Calculated properties

Within PET-OMAD-S (machine-learned potential), rock-salt ScAs (Fm-3m) (+2% biaxial strain in the (001) plane) is found to have a volume of 20.5 Å³ per atom. In the lab, unstrained ScAs (Fm-3m) shows a volume of 20.39 Å³/atom (diffraction).

Within PET-OMAD-S (machine-learned potential), tetragonal strontium zinc nitride Sr2ZnN2 (I4/mmm, No. 139) is found to have a volume of 18.5 Å³ per atom. Measurements on Sr2ZnN2 (I4/mmm) find a volume of 19.24 Å³/atom (diffraction).

zinc-blende boron arsenide (+0.8% (111) biaxial strain) was studied in MS2, where its volume equals 13.8 Å³ per atom. In the lab, unstrained BAs (F-43m) shows a volume of 13.63 Å³/atom (diffraction).

trigonal calcium aluminum germanide CaAl2Ge2 (P-3m1, No. 164) was studied in r²SCAN, where its volume equals 21.5 Å³ per atom. Experimentally, CaAl2Ge2 (P-3m1) has a volume of 21.68 Å³/atom (293 K, diffraction).

zinc-blende AlAs (F-43m) was studied in GFN1-xTB (tight binding), where its volume equals 21.7 Å³ per atom. Experimentally, it has a volume of 22.67 Å³/atom (diffraction).

Within PBEsol, HgZn2S3 (I-4m2) is found to have a volume of 21.1 Å³ per atom.

hexagonal SiSn (P6_3mc, No. 186) (+1.5% (0001) biaxial strain) was studied in AM05, where its volume equals 27.6 Å³ per atom.

cubic Laves phase V2Zr was studied in PET-OMat-S (machine-learned potential), where its volume equals 16.5 Å³ per atom. In experiments on it, the volume is 17.15 Å³/atom (diffraction).

cubic cesium lithium fluoride Cs3LiF4 (Pm-3m, No. 221) was studied in PET-OMAD-S (machine-learned potential), where its volume equals 23.8 Å³ per atom.

Within r²SCAN, AlB2-type ScB2 (P6/mmm) (+0.8% biaxial strain in the (10-10) plane) is found to have a volume of 10.2 Å³ per atom. Experiment gives unstrained ScB2 (P6/mmm) a volume of 10.08 Å³/atom (diffraction).

Within PBEsol, trigonal intermetallic PtAg2 (P-3m1, No. 164) is found to have a volume of 15.9 Å³ per atom.

Within SevenNet-0 (machine-learned potential), B11 CuTi is found to have a volume of 14.4 Å³ per atom. In the lab, CuTi (P4/nmm) shows a volume of 14.22 Å³/atom (diffraction).

Within PET-OMat-S (machine-learned potential), tetragonal indium aluminum phosphide InAlP2 (P-4m2, No. 115) (-1.6% [110] uniaxial strain) is found to have a volume of 23.3 Å³ per atom.

Within PBEsol, SrMg2Sb2 (P-3m1) is found to have a volume of 29.7 Å³ per atom. In the lab, it shows a volume of 29.96 Å³/atom (diffraction).

Within PBEsol, rock-salt rubidium bromide is found to have a volume of 40.1 Å³ per atom. In the lab, it shows a volume of 40.65 Å³/atom (diffraction).

hexagonal Be (beryllium) (P6_3/mmc, No. 194) (+0.75% (10-10) biaxial strain) was studied in PBEsol, where its volume equals 7.9 Å³ per atom. Experiment gives unstrained Be (P63/mmc) a volume of 8.11 Å³/atom (diffraction).

Within PET-OMAD-S (machine-learned potential), rhombohedral yttrium scandium aluminum nitride Y2ScAlN4 (R-3m, No. 166) is found to have a volume of 12.0 Å³ per atom.

Within CHGNet 0.3.0 (machine-learned potential), ZrP2 (P6/mmm) is found to have a volume of 16.0 Å³ per atom. When ZrP2 (Pnma) is measured, the volume is 16.69 Å³/atom (diffraction).

Within PET-OMAD-S (machine-learned potential), tetragonal potassium sodium hydride KNaH2 (P4/mmm, No. 123) is found to have a volume of 18.3 Å³ per atom.

Within LDA, AlB2-type zirconium diboride (at 7.5 gigapascals) is found to have a volume of 9.6 Å³ per atom. Measurements on ZrB2 (P6/mmm) at ambient pressure find a volume of 10.18 Å³/atom (diffraction).

Zn2SSe (P3m1) (+1.6% biaxial strain in the (0001) plane) was studied in SevenNet-0 (machine-learned potential), where its volume equals 22.4 Å³ per atom.

rock-salt NaBr (Fm-3m) was studied in LDA, where its volume equals 24.4 Å³ per atom. Experimentally, it has a volume of 26.64 Å³/atom (diffraction).

cubic intermetallic NbMo (Pm-3m, No. 221) was studied in SevenNet-l3i5 (machine-learned potential), where its volume equals 17.1 Å³ per atom.

hawleyite (cadmium sulfide) was studied in PBE, where its volume equals 26.1 Å³ per atom. In the lab, it shows a volume of 24.81 Å³/atom (diffraction).

ZnSe (zinc selenide) (+2% (001) biaxial strain) was studied in PBE, where its volume equals 24.0 Å³ per atom. In experiments on unstrained ZnSe (F-43m), the volume is 22.76 Å³/atom (diffraction).

D022 Ga3Ta (+1.2% (001) biaxial strain) was studied in PBEsol, where its volume equals 15.7 Å³ per atom. Experiment gives unstrained Ga3Ta (I4/mmm) a volume of 16.05 Å³/atom (diffraction).

beta-tin (at 1 gigapascals) was studied in GFN1-xTB (tight binding), where its volume equals 22.1 Å³ per atom. In experiments on Sn (I41/amd) at ambient pressure, the volume is 27.06 Å³/atom (298 K, diffraction).

Within PET-OMAD-S (machine-learned potential), HfPdPb (F-43m) is found to have a volume of 21.5 Å³ per atom.

Within MACE-MPA-0 (machine-learned potential), δ-titanium hydride (Fm-3m, No. 225) (at 6 gigapascals) is found to have a volume of 6.9 Å³ per atom. In experiments on TiH2 (Fm-3m) at ambient pressure, the volume is 7.25 Å³/atom (diffraction).

Within rSCAN, tetragonal WGeSi (I4mm, No. 107) is found to have a volume of 14.2 Å³ per atom.

Within LDA, B1 strontium oxide is found to have a volume of 16.3 Å³ per atom. When SrO (Fm-3m) is measured, the volume is 17.01 Å³/atom (diffraction).

Within AM05, wurtzite BP (P63mc) is found to have a volume of 11.5 Å³ per atom. Experimentally, BP (F-43m) has a volume of 11.68 Å³/atom (diffraction).